Formula  Space group  Case  expt.  Functional  Remark  Result
FeNi3  I4/mmm  -  FeNi3 (Pm-3m): volume 11.14 Å³/atom (diffraction)  SevenNet-l3i5 (machine-learned potential)  -  mean atomic volume 11.0 Å^3/atom
Mg₃Te₂S  Cc  under 1 GPa  -  r2SCAN+D3(BJ)-ATM  -  theoretical bandgap 3.04 eV
WMo  Fd-3m  -  -  DFT (PBEsol)  doubtful  DOS within ~0.2 eV of E_F 0.540 states/eV per atom; average Fermi velocity 4.886 10⁵ m/s
In2SnSe  I-42d  -  -  M06-SX  -  theoretical bandgap 0.21 eV
ZrRuFeSn  F4̄3m  under uniaxial strain of +0.8% in the [110] direction  -  MACE-MPA-0 (machine-learned potential)  -  ΔE vs. the undeformed cell 0.734 meV/atom; uniaxial stress (tension positive) 1.817 GPa
AgHgPS₄  Pc  -  -  DFT (PBEsol)  -  bulk modulus 35 GPa
SrMgGe  Pnma  -  -  DFT (PBEsol)  -  G_H 33.86 GPa; Young's modulus E in the Hill approximation 80.93 GPa; polycrystalline Poisson's ratio ν (Hill average) 0.195; polycrystalline longitudinal sound velocity 4.691 km/s; transverse sound velocity v_t of the polycrystalline aggregate 2.886 km/s; elastic-constant Debye temperature T_D 323.7 K
Pb₃Ge₂Si  Imm2  -  -  PET-MAD-S 1.6 (machine-learned potential)  without LO-TO splitting  ω_max(Γ) 358 cm-1
ZrGeO4  I41/a  +1.5% biaxial strain in the (001) plane  -  r2SCAN meta-GGA  -  minimum optical phonon frequency ω_min at the Γ point (imaginary modes negative) 170.4 cm-1
CdTiN2  R-3m  -  -  r2SCAN+SOC  -  formation enthalpy -0.75 eV atom⁻¹
CsTlIn2I4  P2/m  -  -  r2SCAN meta-GGA  -  mean high-frequency relative permittivity 4.720; direction-averaged n(0) 2.173
Ca₂VO₃  Immm  -  -  BLYP  doubtful: it includes the strain energy of another functional's geometry  formation enthalpy -2.68 eV atom⁻¹
VGeAs  I4mm  -  -  DFT (PBEsol)  -  DOS within ~0.2 eV of E_F 0.567 states/eV per atom; average Fermi velocity 3.515 10⁵ m/s; G_H 105.5 GPa; Young's modulus E in the Hill approximation 253.1 GPa; elastic stiffness coefficient c11 265.5 GPa; elastic stiffness coefficient c12 94.38 GPa
Mn₂IrGe  P4/mmm  -  -  HSE06 hybrid DFT  -  transverse sound velocity v_t of the polycrystalline aggregate 2.497 km/s; elastic-constant Debye temperature T_D 339.8 K
Ti5Rh  P4/mmm  -  -  PET-OMAD-S (machine-learned potential)  -  bulk modulus 118 GPa
Ba₂MnZn₂As₂O₂  I4/mmm  (001)-plane biaxial strain: +1%  -  TM  -  magnetization M 0.54 μB per atom
Si₄SeS₅O₂  P1  -  -  r2SCAN meta-GGA  -  mean high-frequency relative permittivity 4.213; direction-averaged n(0) 2.053
RbNa₂Bi  Fm3̄m  -  -  DFT-LDA  -  mean atomic volume 29.6 Å^3/atom
AlIn₂Se₂S₂  C2/m  -  -  HSE06 hybrid DFT  -  DOS within ~0.4 eV of E_F 0.203 states/eV per atom; G_H 30.27 GPa; Young's modulus E in the Hill approximation 76.38 GPa; highest Γ-point phonon frequency of the simulation cell 269.8 cm-1; enthalpy of mixing ΔH_mix from the C2/m end members In₃Se₂S₂ and Al₃Se₂S₂ 43.06 meV/atom; polycrystalline Poisson's ratio ν (Hill average) 0.262
L12-ordered Fe₃Pt  -  -  -  MEAM (force field)  -  minimum optical phonon frequency ω_min at the Γ point (imaginary modes negative) 144.9 cm-1
SrCaZn  P4/nmm  -  -  r2SCAN meta-GGA  -  formation enthalpy -0.10 eV atom⁻¹
AlB₂P₂As  I4̄m2  -  -  DFT (PBEsol)  -  formation enthalpy -0.17 eV atom⁻¹
Ba₂SiGeO₆  P2₁  -  -  GW (G₀W₀@r2SCAN)  -  theoretical minimum direct energy gap 6.725 eV
LiTiRhPb  F4̄3m  -  -  r2SCAN meta-GGA  -  mean atomic volume 16.1 Å^3/atom
TaIrNi  P6₃/mmc  -  -  PET-OMat-S (machine-learned potential)  -  elastic stiffness coefficient c44 67.94 GPa; polycrystalline Poisson's ratio ν (Hill average) 0.357; polycrystalline longitudinal sound velocity 4.726 km/s; transverse sound velocity v_t of the polycrystalline aggregate 2.229 km/s; elastic-constant Debye temperature T_D 307.8 K
K₃Sc₂AlSb₃H₃  R3  -  -  PET-MAD-S 1.6+D3(BJ) (machine-learned potential)  without LO-TO splitting  ω_max(Γ) 1611 cm-1
GaAl₂AsP₂  Cm  -  -  DFT (PBEsol)  -  formation enthalpy -0.47 eV atom⁻¹
RuRh3  P4/mmm  -  -  PET-OMat-S (machine-learned potential)  -  bulk modulus 259 GPa
In3PAs2  Pmm2  -  -  N12  -  formation enthalpy -0.16 eV atom⁻¹
SnSi₃  P4̄m2  -  -  r2SCAN meta-GGA  -  mean atomic volume 23.4 Å^3/atom
BeZn₃S₂TeSe  Amm2  -  -  EV93  -  hole effective mass m_h* harmonically averaged over directions 0.378 m0
WMo₂S₂Se₄  Cm  -  -  r2SCAN+D3(BJ)  -  formation enthalpy -0.82 eV atom⁻¹